With DFT (LDA), we obtain for KAuSe2 (space group P4/mbm, tetragonal) a calculated lowest direct band-gap energy E_dir of 1.030 eV. With PBEsol+U, we obtain for MgBeZn4S6 (space group P3m1) a calculated lowest direct band-gap energy E_dir of 2.979 eV. With N12-SX, we obtain for WN2 (space group P-6m2) (-1.2% biaxial strain in the (10-10) plane) a calculated lowest direct band-gap energy E_dir of 2.280 eV. With hybrid DFT (HSE06), we obtain for Ca2PtO4 (space group Cmmm, orthorhombic) a calculated lowest direct band-gap energy E_dir of 3.427 eV. Calculations on hexagonal close-packed argon with evGW0@r²SCAN yield a calculated lowest direct band-gap energy E_dir of 14.05 eV. Experiment gives Ar (fcc, Fm-3m) a band gap of 14.19 eV. With N12-SX, we obtain for Sc2FeRuIn2 (space group Amm2, orthorhombic) (+2.4% axial strain in the [100] direction) a calculated lowest direct band-gap energy E_dir of 0.882 eV. With hybrid DFT (HSE06), we obtain for InGa6P4Sb3 (space group Cm, monoclinic) (lattice fixed to that of InGa6As4Sb3) a calculated lowest direct band-gap energy E_dir of 0.346 eV. Calculations on SrCaAgP (space group F-43m, cubic) with hybrid DFT (HSE06) yield a calculated lowest direct band-gap energy E_dir of 0.456 eV. With hybrid DFT (HSE06), we obtain for ordered In0.5Ga0.5As0.25Sb0.75 (space group P-4m2, tetragonal) a calculated lowest direct band-gap energy E_dir of 0.258 eV, a shear modulus (VRH average) of 30.11 GPa, a VRH Young's modulus of 75.57 GPa, a second-order elastic constant C11 of 96.81 GPa, a second-order elastic constant C12 of 19.72 GPa and a second-order elastic constant C13 of 37.35 GPa. Calculations on Cs4ZnP2 (space group R-3m) with rSCAN yield a calculated lowest direct band-gap energy E_dir of 1.417 eV. With GW (G₀W₀@r²SCAN), we obtain for ordered CdSnS1.5Se0.5 (space group R3m, rhombohedral) (lattice fixed to that of Pb2Sn2S3Se) a calculated lowest direct band-gap energy E_dir of 0.848 eV. Calculations on ordered Mg0.5Cd0.5S0.5Se0.5 (space group P3m1, trigonal) (-0.5% (0001) biaxial strain) with DD-PBE0 yield a calculated lowest direct band-gap energy E_dir of 2.557 eV. With DFT (r2SCAN), we obtain for LiCaCoH6 (space group F-43m, cubic) (+1% (110) biaxial strain) a calculated lowest direct band-gap energy E_dir of 2.539 eV. With hybrid DFT (HSE06), we obtain for LaSb2O4I (space group P4/mmm) a calculated lowest direct band-gap energy E_dir of 1.841 eV. Calculations on ordered CuGa0.5Al0.5Se2 (space group I-4, tetragonal) with DD-r²SCANH yield a calculated lowest direct band-gap energy E_dir of 1.823 eV. With hybrid DFT (HSE06), we obtain for MgZn5S3Se3 (space group P3m1, trigonal) (+2.4% (0001) biaxial strain, out-of-plane dimension fixed) a calculated lowest direct band-gap energy E_dir of 2.651 eV. With DD-r²SCANH, we obtain for Cd3In2GaP3Se3 (space group Cm, monoclinic) (+1.6% (010) biaxial strain, out-of-plane dimension fixed) a calculated lowest direct band-gap energy E_dir of 1.392 eV. With hybrid DFT (HSE06), we obtain for rubidium hexachloroplumbate (Rb2PbCl6) (space group Fm-3m, cubic) a calculated lowest direct band-gap energy E_dir of 2.395 eV. With hybrid DFT (HSE06), we obtain for potassium dichloroargentate (KAgCl2) (space group P-4m2, tetragonal) a calculated lowest direct band-gap energy E_dir of 3.052 eV. With DD-r²SCANH, we obtain for ZnPInS4 (space group Imma) a calculated lowest direct band-gap energy E_dir of 1.775 eV. Calculations on SnPtS2TeSe (space group C2/m, monoclinic) (-2.4% axial strain in the [010] direction) with MVS yield a calculated lowest direct band-gap energy E_dir of 1.419 eV. With hybrid DFT (HSE06), we obtain for calcium metaniobate (CaNb2O6) (space group C2/m, monoclinic) (+0.5% (001) biaxial strain) a calculated lowest direct band-gap energy E_dir of 5.346 eV, an energy relative to the unstrained structure of 0.483 meV/atom and an average in-plane normal stress (+ tensile, − compressive) of 1.135 GPa. With DFT-PBEsol, we obtain for Ba2LaBiO6 (space group R-3, rhombohedral) a calculated lowest direct band-gap energy E_dir of 2.298 eV. Experiment gives Ba2LaBiO6 (C2/m) a band gap of 1.6 eV (optical absorption). Calculations on titanium orthosilicate (TiSiO4) (space group Cmmm, orthorhombic) with evGW0@r²SCAN yield a calculated lowest direct band-gap energy E_dir of 3.296 eV.